Calculated properties

## stannite Cu2CdSiTe4 [I-42m, no. 121]
r²SCAN with spin-orbit coupling results
overall share of the valence edge's spins on one axis in r2SCAN: 50 %
spin splitting at the conduction edge in r2SCAN: 13 meV
linear coefficient of the conduction edge's spin splitting in r2SCAN: 0.53 eV Å
share of Rashba's pattern in the conduction edge's spins in r2SCAN: 97 %
share of the conduction edge's spins on one axis in r2SCAN: 66 %
overall share of the conduction edge's spins on one axis in r2SCAN: 50 %

## (011) TiV2C2 surface [Immm, no. 71]
PBEsol results
work function: 3.50 eV

## Ni2Si [Pnma], interstitial Ni
LDA results
binding energy of one added Ni atom: -2.92 eV
volume that one added Ni atom takes up: 17.1 Å³
change of the cell's net moment with one Ni atom added: 0.00 μB

## ordered NiGe0.5Si0.5 [P21/m, no. 11], interstitial Li atom
r²SCAN results
binding energy of one added Li atom: -1.11 eV
voltage for one added Li atom: -1.11 V
volume that one added Li atom takes up: 10.3 Å³
change of the cell's net moment with one Li atom added: 0.00 μB

## CaGeO3 perovskite [Pnma], interstitial S
the study of a defect (r²SCAN, against HSE06's band edges) results
defect's formation energy in mid-gap, under the growth that favours it: 5.75 eV
interstitial's formation energy in mid-gap, from its element: 5.46 eV

## Ti5Sb3 [P63/mcm, no. 193]
r²SCAN results
volume: 19.0 Å³/atom
measured: Ti5Sb3 (Pnma): volume 19.00 Å³/atom (diffraction)

## AgGaTeSe [I212121]
r²SCAN results
density: 5.76 g/cm³
energy above competing phases: 14 meV/atom
cohesive energy: 3.05 eV/atom

## Cu2BeSiTe4 [I-4, no. 82]
DD-r²SCANH with spin-orbit coupling results
excess of the least direct gap over the band gap by DD-r2SCANH: 0.33 eV

## SrSn3 [R-3m]
r²SCAN results
surface energy of the lowest termination of the easiest face: 0.34 J/m²
work function of the lowest termination of the easiest face: 3.30 eV

## α-strontium metatantalate
r²SCANh results
formation energy: -3.31 eV/atom

## Ag2Cr3TaS8 [R-3m]
HSE06 results
computed band gap: 0.67 eV

## Ag3SiTe4 [I-42m]
r²SCAN+rVV10 results
density: 5.97 g/cm³
energy above competing phases: 29 meV/atom
cohesive energy: 3.07 eV/atom
states at Fermi level: 0.73 per eV per atom

## Ag3BiSe3 [R3c, no. 161]
r²SCAN+rVV10 results
density: 7.57 g/cm³
energy above competing phases: 45 meV/atom
cohesive energy: 3.06 eV/atom

## PdHg8As15 [P1, no. 1]
r²SCAN+rVV10 results
shear modulus: 9 GPa
Young's modulus: 25 GPa

## BiCd4O(BO3)3 [Cm]
r²SCAN results
remark: without LO-TO splitting
highest zone-center phonon: 1344 cm-1

## (111) Pd3S4 surface [Fd-3m, no. 227]
r²SCAN results
surface energy: 0.70 J/m2

## Ca2Pt2Ge [C2/c]
r²SCAN results
shear modulus: 38 GPa
Young's modulus: 100 GPa

## YMn7O12 [Im-3, no. 204]
r²SCAN results
formation energy: -2.29 eV/atom

## TiV2O7 [Pa-3], Mn on Ti's site
r²SCAN, against HSE06's band edges results
defect's acceptor level, above the valence-band top: 2.67 eV
peak of the defect's emission: 1.86 eV
defect's classical barrier to capture: 1.06 eV

## Ta3AsTe3 [P63/m, no. 176]
PBEsol results
bulk modulus: 85 GPa

## Cu3Ga [P63/mmc, no. 194]
r²SCAN results
density: 8.91 g/cm³
energy above competing phases: -4 meV/atom
cohesive energy: 3.74 eV/atom
states at Fermi level: 0.30 per eV per atom

## scheelite-type yttrium arsenate
HSE06 results
magnetic moment: 0.00 μB/atom

## NaBi3O4I2 [Amm2, no. 38]
HSE06 results
formation energy: -1.17 eV/atom

## Ta16W11Os5 [Im-3m, no. 229]
r²SCAN results
formation energy: -0.28 eV/atom